Calculated properties

| Formula | Symmetry | System | Functional | Result | measured |
|---|---|---|---|---|---|
| BaSiF6 | R-3 | - | r2SCAN+rVV10 | ΔE_f -3.89 eV atom⁻¹ | BaSiF6 (R-3m): formation enthalpy -2952 kJ/mol (standard-value table reproduced from Lange's Handbook) |
| Cl6GeMnRb2 | No. 225 | - | HSE06 | maximum on-site magnetic moment 4.47 μ_B; magnetisation μ_0M 0.00 T | - |
| FeNaO2 | No. 227 | - | r2SCAN | net spin moment 0.00 Bohr magnetons per atom | FeNaO2 (R-3m): saturation moment per atom 1.25 μB (in a saturating field, pulsed-field magnetization to 25 T) |
| MnSbO4 | P21/c | - | r2SCAN+U | current spin polarization P (maximized over direction) 0.0 %; largest altermagnetic band splitting 0.00 eV; average altermagnetic (AM) splitting of opposite-spin bands 0.000 eV; energy by which the lowest altermagnetic ordering is favored over its best non-AM competitor -27.0 meV per magnetic atom | - |
| delafossite LuAgO2 | R-3m | - | G₀W₀@r2SCAN (with r2SCAN's spin-orbit coupling added) | calculated G0W0+SOC direct band gap 4.57 eV; calculated offset of the smallest direct gap above the band gap in G0W0 with SOC 0.68 eV | - |
| AlF6KLi2 | No. 148 | - | HSE06 | calculated minimum vertical gap between the valence and conduction bands 9.53 eV | - |
| Fe2O9W2 | No. 87 | - | r2SCAN+U | maximum on-site magnetic moment 3.70 μ_B; magnetisation μ_0M 0.00 T; E(lowest non-FM order) − E(FM) -186 meV per magnetic atom | - |
| SV | No. 63 | - | r2SCAN | ΔE_f -1.31 eV atom⁻¹ | SV (B8, P63/mmc): formation enthalpy -188 kJ/mol (298 K) |
| MoO6PbRa2 | No. 87 | - | r2SCAN | average volume per atom 16.6 Å³ per atom | - |
| FeO | Immm | - | r2SCAN+U | average volume per atom 10.2 Å³ per atom | FeO (R-3m): volume 10.04 Å³/atom (12 K, diffraction) |
| F6Pb2Sn | No. 2 | - | PBE | average volume per atom 19.1 Å³ per atom | - |
| CLiNO | No. 160 | - | r2SCAN+rVV10 | average volume per atom 10.5 Å³ per atom | - |
| matlockite-type BrFSr | No. 129 | - | the Bethe-Salpeter equation (on r2SCAN's bands) | lowest singlet exciton binding energy from the Bethe–Salpeter equation 0.698 eV; energy of the first bright exciton relative to the lowest singlet exciton 161 meV; total oscillator strength per unit volume of the lowest-energy bright exciton 10.65 per nm³; f_osc (first bright exciton, optimal polarization) 16.0 per nm³; exciton singlet–triplet splitting 181.8 meV | - |
| AlPSZn | No. 146 | - | DD-RSH-CAM with spin-orbit coupling | offset of the lowest direct gap above the band gap calculated with DD-RSH-CAM 0.32 eV | - |
| Ca2Mn5Sn3 | I4/mmm | - | r2SCAN | D_calc 5.42 g/cc; cohesive energy 3.32 eV atom⁻¹; density of states at the Fermi level 0.546 per eV per atom | - |
| BaF2SrTe | No. 129 | - | HSE06 | calculated minimum vertical gap between the valence and conduction bands 3.28 eV | - |
| AlAu2Ti | No. 225 | - | r2SCAN | ΔE_f -0.46 eV atom⁻¹ | - |
| CuPd2Sn | No. 59 | - | r2SCAN | average volume per atom 15.3 Å³ per atom | - |
| Pb2Rh3S2 | No. 166 | - | r2SCAN | D_calc 9.82 g/cc; energy relative to competing phases -57 meV/atom; cohesive energy 4.45 eV atom⁻¹; density of states at the Fermi level 0.50 per eV per atom | density 9.74 g/cm³ (rhodplumsite) |
| VBO4 | I-4 | - | r2SCAN | D_calc 2.48 g/cc; cohesive energy 6.16 eV atom⁻¹ | - |
| Y2PtTe3 | P3m1 | - | PBE | calculated minimum vertical gap between the valence and conduction bands 0.41 eV | - |
| Be2PN3 | Cc | - | r2SCAN | average volume per atom 7.8 Å³ per atom | - |
| Ca2Ni3O6 | No. 12 | - | r2SCAN+rVV10 | maximum on-site magnetic moment 1.60 μ_B; magnetisation μ_0M 0.00 T; E(lowest non-FM order) − E(FM) -1 meV per magnetic atom | - |
| Co2Cs5O8 | No. 71 | - | r2SCAN+U | net spin moment 0.00 Bohr magnetons per atom | - |
| CrO3V | No. 148 | - | r2SCAN+U | net spin moment 0.00 Bohr magnetons per atom | - |
| CoMnO4V | No. 8 | - | r2SCAN+U | net spin moment 0.86 Bohr magnetons per atom | - |
| Be2H5K | No. 183 | compare: mixture | BEEF-vdW against the same mixture | formation energy from competing phases (BEEF-vdW) -3 meV/atom | - |
| Mo4H3 | P3m1 | - | r2SCAN | ΔE_f 0.11 eV atom⁻¹ | - |
| Ca2F8Zr | No. 121 | - | HSE06 | calculated band-gap energy 8.90 eV | - |
| Mn6Ni16Ge7 | Fm-3m | - | r2SCAN | average volume per atom 12.4 Å³ per atom | - |
| BrCl2Hf | No. 38 | - | HSE06 with spin-orbit coupling | calculated band-gap energy 0.69 eV | - |
| Cs2Tl5SbF10 | P1 | - | r2SCAN+rVV10 | D_calc 6.78 g/cc; cohesive energy 3.66 eV atom⁻¹ | - |